Crystal & Symmetry & System & Functional & Remark & Result & expt. \\
\hline
IrBO3 & No. 167 & - & PBEsol & - & shear modulus (VRH average) 105.9 GPa; Hill Young's modulus EH 278.3 GPa; stiffness matrix element C11 485.4 GPa; stiffness matrix element C12 214.4 GPa; stiffness matrix element C13 200.6 GPa & - \\
delafossite CuAlO2 & R-3m & +1% uniaxial strain along [1-100] & PBEsol & - & volume 10 A^3/atom & unstrained CuAlO2 (R-3m): volume 10.04 Å³/atom (diffraction) \\
In4N2AsSb & No. 115 & +1.5% uniaxial strain parallel to [100] & r2SCAN & - & volume 23 A^3/atom & - \\
zeta′-Au5Sn & - & -3% isotropic strain within the (0001) plane & HSE06 & doubtful: the k-mesh, or the interpolation on it, may be too coarse & near-Fermi-level density of states (DOS, window half-width ≈ 0.2 eV) 0.195 states/eV per atom; strain energy 21.61 meV per atom & - \\
ZrNi2Cd3 & No. 191 & - & r2SCAN & - & crystal density 8.464 g/cm3; average nearest-neighbor distance 2.724 Å; length of lattice vector a 5.361 Å; unit-cell edge length c 4.302 Å; average Cd-site bond length (8 nearest neighbors) 2.665 Å & - \\
MgPbSnS3 & No. 156 & - & PBEsol & - & volume 22 A^3/atom & - \\
ordered Ga0.5Al0.5Bi & No. 25 & -1.5% isotropic strain within the (001) plane & PBEsol & - & volume 31 A^3/atom & - \\
Ag2TcF6 & No. 164 & - & r2SCAN & - & ΔHf -1.7 eV atom⁻¹ & - \\
Zr6WPd & I4/mmm & on the lattice of Nb6WPd & r2SCAN & - & average nearest-neighbor distance 2.784 Å; average Zr-site bond length (14 nearest neighbors) 3.025 Å & - \\
Cd2SnMg2Se5 & No. 107 & - & r2SCAN+rVV10 & - & near-Fermi-level density of states (DOS, window half-width ≈ 0.2 eV) 0.090 states/eV per atom & - \\
PbGe2Si5 & No. 25 & uniaxial ε_[001] = +2.4%, ε⊥ = 0 & GFN1-xTB (tight binding) & - & strain energy 4.360 meV per atom; applied uniaxial stress (σ > 0 for tension) 2.302 GPa & - \\
SnMoS4 & Cm & - & r2SCAN+rVV10 & - & ΔHf -0.5 eV atom⁻¹ & - \\
stishovite (silicon dioxide) & No. 136 & - & BKS (force field) & - & ΔE relative to P1 -271.2 meV per atom & - \\
AsFBr2 & No. 8 & - & mTASK & doubtful & hole eff. mass (directional harmonic avg.) 2.815 m_e & - \\
KZn4P3 & R-3m & - & r2SCAN & - & ΔHf -0.4 eV atom⁻¹ & - \\
Sr2AuP & R3m & - & PET-OMat-S (machine-learned potential) & - & ΔHf -0.9 eV atom⁻¹ & - \\